Simulation summary

| Compound | Symmetry | Case | Theory | Remark | Result | observed |
|---|---|---|---|---|---|---|
| Zn2GaIn3O8 | Cm | - | SevenNet-l3i5 (machine-learned potential) | - | polycrystalline shear modulus in the Voigt-Reuss-Hill approximation 50.38 GPa; polycrystalline Young's modulus (Hill) 135.4 GPa; VRH Poisson's ratio 0.344; speed of sound (longitudinal, polycrystalline) 5.837 km/s; isotropic aggregate V_S 2.848 km/s; elastic Debye temperature θ_D 406.7 K | - |
| CuAu-I ordered In0.5Ga0.5As | P-4m2 | - | r2SCAN | - | polycrystalline shear modulus in the Voigt-Reuss-Hill approximation 36.16 GPa; polycrystalline Young's modulus (Hill) 91.28 GPa; total-energy difference E − E_P3m1 -19.52 meV atom⁻¹; VRH Poisson's ratio 0.262; calculated Vickers hardness (empirical relation) 5.460 GPa | - |
| ordered Mg0.5Zn0.5O | R-3m | - | PBE | - | polycrystalline shear modulus in the Voigt-Reuss-Hill approximation 74.73 GPa; polycrystalline Young's modulus (Hill) 193.5 GPa; total-energy difference E − E_Pmn21 45.42 meV atom⁻¹ | - |
| ordered In0.5Ga0.5P | P-4m2 | in the unit cell of InGaAs2 | LDA | - | polycrystalline shear modulus in the Voigt-Reuss-Hill approximation 37.81 GPa; polycrystalline Young's modulus (Hill) 87.97 GPa; single-crystal elastic constant C11 98.23 GPa; single-crystal elastic constant C12 6.36 GPa; single-crystal elastic constant C13 25.00 GPa | - |
| ordered SrZr0.5Ti0.5O3 | Amm2 | relaxed from orthorhombic Amm2 | r2SCAN | - | polycrystalline shear modulus in the Voigt-Reuss-Hill approximation 71.97 GPa; polycrystalline Young's modulus (Hill) 184.9 GPa; VRH Poisson's ratio 0.284; speed of sound (longitudinal, polycrystalline) 6.832 km/s; isotropic aggregate V_S 3.750 km/s | - |
| indium(II) telluride | Pnnm | - | MACE-MPA-0 (machine-learned potential) | - | polycrystalline shear modulus in the Voigt-Reuss-Hill approximation 10.03 GPa; polycrystalline Young's modulus (Hill) 25.57 GPa; VRH Poisson's ratio 0.275; speed of sound (longitudinal, polycrystalline) 2.332 km/s; isotropic aggregate V_S 1.300 km/s; elastic Debye temperature θ_D 133.1 K | InTe (I4/mcm): Debye temperature 169 K (single crystal, calorimetric, T^3 term of the specific heat) |
| AlCu2InO4 | P2/m | - | MACE-MPA-0 (machine-learned potential) | - | polycrystalline shear modulus in the Voigt-Reuss-Hill approximation 52.22 GPa; polycrystalline Young's modulus (Hill) 139.2 GPa; VRH Poisson's ratio 0.333; speed of sound (longitudinal, polycrystalline) 6.085 km/s; isotropic aggregate V_S 3.045 km/s; elastic Debye temperature θ_D 440.9 K | - |
| wurtzite GaP | P63mc | - | PET-MAD-S 1.6 (machine-learned potential) | - | polycrystalline shear modulus in the Voigt-Reuss-Hill approximation 50.30 GPa; polycrystalline Young's modulus (Hill) 124.6 GPa; single-crystal elastic constant C11 152.8 GPa; single-crystal elastic constant C12 50.72 GPa; single-crystal elastic constant C13 32.29 GPa; single-crystal elastic constant C33 178.8 GPa | GaP (F-43m): shear modulus 55.3 GPa (isotropic average of measured elastic constants), Young's modulus 140 GPa |
| yttrium nickel manganite | P-6m2 | - | MACE-MPA-0 (machine-learned potential) | - | polycrystalline shear modulus in the Voigt-Reuss-Hill approximation 56.16 GPa; polycrystalline Young's modulus (Hill) 148.6 GPa; single-crystal elastic constant C11 193.0 GPa; single-crystal elastic constant C12 103.0 GPa; single-crystal elastic constant C13 116.0 GPa; single-crystal elastic constant C33 211.1 GPa | - |
| Al2Ga2N3P | Pm | - | PBEsol | - | polycrystalline shear modulus in the Voigt-Reuss-Hill approximation 83.63 GPa; polycrystalline Young's modulus (Hill) 212.0 GPa; VRH Poisson's ratio 0.267; calculated Vickers hardness (empirical relation) 12.63 GPa; speed of sound (longitudinal, polycrystalline) 7.812 km/s | - |
| rutile NiF2 | P42/mnm | - | PBEsol | not the ground state; doubtful | polycrystalline shear modulus in the Voigt-Reuss-Hill approximation 26.90 GPa; polycrystalline Young's modulus (Hill) 75.59 GPa; VRH Poisson's ratio 0.405; speed of sound (longitudinal, polycrystalline) 5.860 km/s; isotropic aggregate V_S 2.344 km/s; elastic Debye temperature θ_D 356.2 K | shear modulus 45.9 GPa (rutile, 300 K, Hill average from single-crystal elastic constants, ultrasonic pulse), Poisson's ratio 0.331 (rutile, 300 K, Hill average from single-crystal elastic constants, ultrasonic pulse), longitudinal speed of sound 6.147 km/s (rutile, 300 K, isotropic Hill average from single-crystal elastic constants, ultrasonic pulse), transverse speed of sound 3.088 km/s (rutile, 300 K, isotropic Hill average from single-crystal elastic constants, ultrasonic pulse), Debye temperature 459 K (single crystal, from elastic constants) |
| B2 YAu | - | - | PET-OMat-S (machine-learned potential) | - | polycrystalline shear modulus in the Voigt-Reuss-Hill approximation 26.44 GPa; polycrystalline Young's modulus (Hill) 71.58 GPa; single-crystal elastic constant C11 111.4 GPa; single-crystal elastic constant C12 66.68 GPa; single-crystal elastic constant C44 29.57 GPa; VRH Poisson's ratio 0.354 | - |
| Ga3P2Sb | I-4m2 | - | PBE | - | polycrystalline shear modulus in the Voigt-Reuss-Hill approximation 40.08 GPa; polycrystalline Young's modulus (Hill) 99.74 GPa; single-crystal elastic constant C11 126.9 GPa; single-crystal elastic constant C12 22.76 GPa; single-crystal elastic constant C13 45.70 GPa | - |
| Ga2InSb3 | P6_3mc | - | PET-OMat-S (machine-learned potential) | - | polycrystalline shear modulus in the Voigt-Reuss-Hill approximation 22.60 GPa; polycrystalline Young's modulus (Hill) 57.08 GPa; single-crystal elastic constant C11 71.56 GPa; single-crystal elastic constant C12 28.97 GPa; single-crystal elastic constant C13 18.13 GPa; single-crystal elastic constant C33 87.85 GPa | - |
| CdPb4SeTe4 | R3m | - | PET-OMat-S (machine-learned potential) | - | polycrystalline shear modulus in the Voigt-Reuss-Hill approximation 9.59 GPa; polycrystalline Young's modulus (Hill) 26.48 GPa; single-crystal elastic constant C11 50.35 GPa; single-crystal elastic constant C12 38.01 GPa; single-crystal elastic constant C13 30.42 GPa; single-crystal elastic constant C33 40.36 GPa | - |
| CaPb3 | Pm-3m | on the lattice of LaPb3 | LDA | - | polycrystalline shear modulus in the Voigt-Reuss-Hill approximation 18.36 GPa; polycrystalline Young's modulus (Hill) 48.01 GPa; single-crystal elastic constant C11 59.81 GPa; single-crystal elastic constant C12 32.44 GPa; single-crystal elastic constant C44 22.35 GPa; VRH Poisson's ratio 0.307 | - |
| Ca4BiSbO | I4mm | - | MACE-MPA-0 (machine-learned potential) | - | polycrystalline shear modulus in the Voigt-Reuss-Hill approximation 31.16 GPa; polycrystalline Young's modulus (Hill) 75.52 GPa; single-crystal elastic constant C11 89.80 GPa; single-crystal elastic constant C12 25.98 GPa; single-crystal elastic constant C13 23.57 GPa; single-crystal elastic constant C33 70.11 GPa | - |
| CoMn7 | Cmmm | - | MACE-MPA-0 (machine-learned potential) | - | polycrystalline shear modulus in the Voigt-Reuss-Hill approximation 75.99 GPa; polycrystalline Young's modulus (Hill) 177.2 GPa; VRH Poisson's ratio 0.166; speed of sound (longitudinal, polycrystalline) 4.790 km/s; isotropic aggregate V_S 3.031 km/s; elastic Debye temperature θ_D 444.6 K | - |
| B2SbAs | P-4m2 | - | PET-OMat-S (machine-learned potential) | - | polycrystalline shear modulus in the Voigt-Reuss-Hill approximation 93.11 GPa; polycrystalline Young's modulus (Hill) 216.7 GPa; single-crystal elastic constant C11 238.4 GPa; single-crystal elastic constant C12 24.38 GPa; single-crystal elastic constant C13 58.12 GPa; single-crystal elastic constant C33 208.1 GPa | - |
| TiSnSi2O8 | Immm | - | MACE-MPA-0 (machine-learned potential) | - | polycrystalline shear modulus in the Voigt-Reuss-Hill approximation 135.2 GPa; polycrystalline Young's modulus (Hill) 338.2 GPa; VRH Poisson's ratio 0.251; speed of sound (longitudinal, polycrystalline) 9.028 km/s; isotropic aggregate V_S 5.209 km/s; elastic Debye temperature θ_D 806.3 K | - |
| Al2GaP3 | P3m1 | - | SevenNet-0 (machine-learned potential) | - | polycrystalline shear modulus in the Voigt-Reuss-Hill approximation 29.62 GPa; polycrystalline Young's modulus (Hill) 79.09 GPa; single-crystal elastic constant C11 124.6 GPa; single-crystal elastic constant C12 60.76 GPa; single-crystal elastic constant C13 54.95 GPa; single-crystal elastic constant C33 128.9 GPa | - |
| MgSiPAs | R3m | - | PET-MAD-S 1.6 (machine-learned potential) | - | polycrystalline shear modulus in the Voigt-Reuss-Hill approximation 22.89 GPa; polycrystalline Young's modulus (Hill) 60.54 GPa; single-crystal elastic constant C11 82.98 GPa; single-crystal elastic constant C12 43.23 GPa; single-crystal elastic constant C13 34.08 GPa; single-crystal elastic constant C33 127.4 GPa | - |
| KNaO | F-43m | - | PBE | - | polycrystalline shear modulus in the Voigt-Reuss-Hill approximation 8.63 GPa; polycrystalline Young's modulus (Hill) 23.95 GPa; single-crystal elastic constant C11 76.83 GPa; single-crystal elastic constant C12 14.92 GPa; single-crystal elastic constant C44 2.23 GPa | - |
| CuGdSb | P6_3/mmc | - | PET-OMat-S (machine-learned potential) | - | polycrystalline shear modulus in the Voigt-Reuss-Hill approximation 44.85 GPa; polycrystalline Young's modulus (Hill) 110.8 GPa; VRH Poisson's ratio 0.235; speed of sound (longitudinal, polycrystalline) 3.934 km/s; isotropic aggregate V_S 2.315 km/s; elastic Debye temperature θ_D 269.9 K | - |